Simulation summary

(1 1 0)-oriented Cs4 Si1 Te4 surface (P-43n, #218); r²SCAN (remark: perhaps lowered by a distortion); surface energy per unit area 0.25 J m⁻²
Br5 Cs2 F1 Fe1 Rb1 (Cm, #8); r2SCAN+U; cell volume per atom 34.5 Å^3/atom
Ge1 Pd2 Sc1 (Fm-3m, #225); derived from r2SCAN and from the RPA on formation and cohesion (on r2SCAN's orbitals); RPA–DFT formation energy discrepancy 0.03 eV per atom
Al13 Fe9 Ge2 (P2/m, #10); r²SCAN; ρ_calc 5.54 g/cm3; energy relative to the most stable decomposition products 49 meV atom⁻¹; cohesive energy 4.20 eV per atom; DOS at EF 0.21 per eV per atom
Cd1 Co2 Nb1 P3 (Pm, #6); r2SCAN+rVV10 (remark: the magnetic order is undecided); largest atom-resolved magnetic moment 0.35 μ_B; μ_0M_s 0.03 T; magnitude of the spin polarization at the Fermi level 21 %
Ni7Fe10O24 (C2/m); r²SCAN; largest atom-resolved magnetic moment 3.60 μ_B; μ_0M_s 0.00 T; magnitude of the spin polarization at the Fermi level 100 %; energetic preference for ferromagnetism over the lowest-lying alternative ordering -260 meV per magnetic atom
Al2 B2 Fe3 (Cmmm, #65); r2SCAN+DMFT at 600 K with a fixed double counting; smaller of the magnetic-ion shares of the valence and conduction band edge states in DMFT, taken as 0 when no gap exists or a wide band sets it 0.00 %; DMFT lasting moment m averaged over the Fe sites 0.54 μ_B
germanium(IV) oxide (Fd-3m, #227); r²SCAN; cell volume per atom 10.9 Å^3/atom; vs measured: GeO2 (P42/mnm): volume = 9.20 Å³/atom (diffraction)
B1 Fe1 Mg2 O5 (Pbam, #55); r2SCAN+U; net magnetic moment μ 0.00 μ_B/atom
Ca2 Cd1 Mg3 Ni1 S7 (R-3m, #166); HSE; computed minimum vertical gap between the valence and conduction bands 2.85 eV
germanium-III; AFQMC on the volume (with the RPA's size correction); AFQMC equilibrium volume 20.41 Å^3/atom; relative AFQMC correction to the equilibrium volume -2.3 %; AFQMC bulk modulus 67 GPa; vs measured: volume = 20.45 Å³/atom (diffraction), bulk modulus = 76 GPa (Ge-III, st12, pressure derivative fixed at 5, compression)
Sn2GeO6 (Pbcn); r2SCAN+rVV10; cell volume per atom 10.8 Å^3/atom
Al1 O6 Re1 Ti1 (Cmmm, #65); r2SCAN+U; cell volume per atom 10.0 Å^3/atom
Au3 Ni1 (P4/nmm, #129); r²SCAN (remark: the magnetic order is undecided); net magnetic moment μ 0.16 μ_B/atom
Sr2In3N2 (C2/m); r²SCAN; ρ_calc 6.08 g/cm3; energy relative to the most stable decomposition products 73 meV atom⁻¹; cohesive energy 3.41 eV per atom; DOS at EF 0.04 per eV per atom
Si3 W4 (I-43d, #220); r²SCAN; ρ_calc 13.00 g/cm3; energy relative to the most stable decomposition products 268 meV atom⁻¹; cohesive energy 6.49 eV per atom; DOS at EF 0.29 per eV per atom